First-principles data

We ran PBE+D3(BJ) on WMo₂S₆ (space group Cm) and found that its volume is 17 Å³/atom.
When Bi₈O₈Te₃Se (space group C2/m) is calculated with SevenNet-l3i5 (machine-learned potential), the volume is 20 Å³/atom.
When BST50 (space group P4/mmm) is calculated with DFT-PBE, the volume is 13 Å³/atom.
In the lab, Si (Fd-3m) shows a volume of 20.02 Å³/atom (298 K, diffraction). When silicon (space group Cmcm) is calculated with DFT (r2SCAN), the volume is 20 Å³/atom.
We ran DFT-PBE on Mg₂Zn₂SnGe₃O₁₂ (space group R3) and found that its volume is 11 Å³/atom.
We ran DFT (r2SCAN) on CeMg2Si2-type BaPd₂As₂ and found that its volume is 22 Å³/atom.
We ran PET-OMat-S (machine-learned potential) on ordered In₀.₅Ga₀.₅As (space group Pmn2₁) and found that its volume is 27 Å³/atom.
When zinc silicon nitride (space group R3̄m) is calculated with DFT-PBE, the volume is 9 Å³/atom.
When Sc2AlGaO6 (space group R3) is calculated with DFT (LDA), the volume is 10 Å³/atom.
In the lab, AgInTe2 (I-42d) shows a volume of 33.02 Å³/atom (diffraction). We ran PET-MAD-S 1.6 (machine-learned potential) on silver indium telluride (space group R3m) and found that its volume is 34 Å³/atom.
When ordered Hf₀.₅Zr₀.₅O₂ (space group Pmmn) is calculated with DFT-PBE, the volume is 11 Å³/atom.
When Pt₅Au₃ (space group I4/mmm) is calculated with PET-OMAD-S (machine-learned potential), the volume is 16 Å³/atom.
Experimentally, SiO2 (P6422) has a volume of 13.23 Å³/atom (diffraction). When silica (space group P6₄22) is calculated with DFT-PBE, the volume is 14 Å³/atom.
We ran DFT-PBEsol on FeCo₂Ni (space group P4/mmm) and found that its volume is 11 Å³/atom.
When AgGaO2 (Pna21) is measured, the volume is 13.59 Å³/atom (293 K, diffraction). When alpha-AgGaO2 (space group R-3m) is calculated with WC, the volume is 12 Å³/atom.
We ran MACE-MPA-0+D3(BJ) (machine-learned potential) on gold(I) sulfate (space group Fddd) and found that its volume is 17 Å³/atom.
When La₃LuO₆ (space group Cm) is calculated with DFT (r2SCAN), the volume is 16 Å³/atom.
We ran rigid-ion Morse (force field) on Sr₃CaAl₆O₁₃ (space group R3m) and found that its volume is 16 Å³/atom.
When SiC (F-43m) is measured, the volume is 10.35 Å³/atom (diffraction). When β-silicon carbide is calculated with DFT-PBE, the volume is 11 Å³/atom.
Experimentally, MgO (Fm-3m) has a volume of 9.33 Å³/atom (diffraction). When periclase (magnesium oxide) is calculated with SevenNet-l3i5 (machine-learned potential), the volume is 10 Å³/atom.
When HfWO4 (space group F222) is calculated with DFT-PBE, the volume is 13 Å³/atom.
Measurements on PdFe3 (Pm-3m) find a volume of 13.91 Å³/atom (diffraction). We ran MEAM (force field) on PdFe₃ (space group Fm3̄m) and found that its volume is 12 Å³/atom.
When ordered Al₀.₇₅Ga₀.₂₅P (space group P4̄3m) is calculated with MS2, the volume is 21 Å³/atom.
As measured, InTaO4 (P2/c) has a volume of 11.98 Å³/atom (diffraction). We ran DFT-PBE on wolframite InTaO4 (space group P2/c) and found that its volume is 13 Å³/atom.